First-principles data

When Ta2CuRuNi2Ga2 in C222 is calculated with DFT (PBEsol), the heat of formation is -0.28 eV atom⁻¹.
When Ba3Mg3AsN2H3 in R3 is calculated with DFT (PBEsol), the shear modulus (VRH average) is 26.11 GPa, the Young's modulus E in the Hill approximation is 65.37 GPa, the elastic tensor component C11 is 92.94 GPa, the elastic tensor component C12 is 36.07 GPa and the elastic tensor component C13 is 29.44 GPa.
When ZrMoSe3Te in P3m1 is calculated with r2SCAN+rVV10, the atomic volume is 24.2 Å3/atom.
When CaAgRhH6 in F-43m (+0.75% uniaxial strain along [001]) is calculated with vdW-DF2, the calculated Eg is 2.53 eV.
When chalcopyrite-type ZnSnP2 is calculated with DFT-LDA, the heat of formation is -0.19 eV atom⁻¹. In the lab, it shows a formation enthalpy of -86.6 kJ/mol.
When Fr4Na4Te3Se in I4mm (uniaxial strain ε = +2% along [110]) is calculated with r2SCAN meta-GGA (remark: without LO-TO splitting), the highest-frequency Γ mode without LO–TO splitting is 183 1/cm.
When In2Al2P3As in P-4m2 (+3% uniaxial strain along [110]) is calculated with GFN1-xTB (tight binding) (remark: without LO-TO splitting), the highest-frequency Γ mode without LO–TO splitting is 360 1/cm.
When SrTiPt2Al in I-4m2 is calculated with DFT (PBEsol), the compression modulus is 110 GPa.
We ran PET-MAD-S 1.6 (machine-learned potential) on wurtzite AlAs in P63mc (-2.4% uniaxial strain along [0001]) and found that its atomic volume is 22.6 Å3/atom. As measured, unstrained AlAs (F-43m) has a volume of 22.67 Å³/atom (diffraction).
When In4BPSb4 in R3m is calculated with r2SCAN meta-GGA (remark: without LO-TO splitting), the highest-frequency Γ mode without LO–TO splitting is 523 1/cm.
When 2H-AuAlO2 is calculated with r2SCAN meta-GGA, the frequency of the highest optical mode at Γ in the computed cell is 796.5 1/cm.
When Y2Se2Te in Immm is calculated with DFT (PBEsol), the compression modulus is 41 GPa.
We ran SevenNet-0 (machine-learned potential) on Zr3O in P6_322 and found that its atomic volume is 18.3 Å3/atom. Experiment gives Zr3O (R-3c) a volume of 17.83 Å³/atom (diffraction).
When Be4CdTe5 in I-4m2 (uniaxial strain ε = -0.8% along [001]) is calculated with r2SCAN meta-GGA, the lowest zone-center optical phonon frequency (negative if imaginary) is 40.85 1/cm.
When In2AlP2As in P3m1 is calculated with rSCAN, the conduction-band effective mass is 0.10 m_0.
When PdPtAuCu2 in Cm is calculated with PET-OMat-S (machine-learned potential), the atomic volume is 14.6 Å3/atom.